[LDA] Pd4Pt2Ge3 [Amm2]: average volume per atom = 15 Å³ per atom
[r2SCAN+D3(BJ)] GeS [P21/m]: average volume per atom = 24 Å³ per atom [observed: GeS (Pnma): volume 20.54 Å³/atom (diffraction)]
[r2SCAN+rVV10] CsAuAlF6 [C2]: average volume per atom = 18 Å³ per atom
[PET-MAD-S 1.6+D3(BJ) (machine-learned potential)] Bi2STeF2 [P3m1]: average volume per atom = 24 Å³ per atom
[r2SCAN] Na2CdSiSe4 [I-42m]: average volume per atom = 24 Å³ per atom
[WC] face-centered cubic Au, under uniaxial strain of +3% in the [001] direction: average volume per atom = 17 Å³ per atom [observed: unstrained Au (Fm-3m): volume 16.96 Å³/atom (diffraction)]
[HSE06+D3] beta-GaSe, under uniaxial strain of -0.75% in the [1-100] direction: average volume per atom = 25 Å³ per atom [observed: unstrained GaSe (P63/mmc): volume 24.13 Å³/atom (diffraction)]
[MACE-MPA-0 (machine-learned potential)] MoPd3 [I4/mmm]: average volume per atom = 15 Å³ per atom
[HSE06] TiTa2WN4 [P3m1]: average volume per atom = 10 Å³ per atom
[PBEsol] TaAs2 [P-1]: average volume per atom = 18 Å³ per atom
[r2SCAN+D4] Cu2GaBTe4 [I-4]: average volume per atom = 24 Å³ per atom
[PET-OMat-S (machine-learned potential)] Ti3NiRh2 [P4/mmm]: average volume per atom = 14 Å³ per atom